Benchmark for C4H8O2 (P-1)

### Volume
| source | value | notes |
|---|---|---|
| r²SCAN+rVV10 | 8.25 Å³/atom | calculated |
| experiment | 9.13 Å³/atom | 150 K, diffraction |
| experiment | 9.04 Å³/atom | 100 K, diffraction |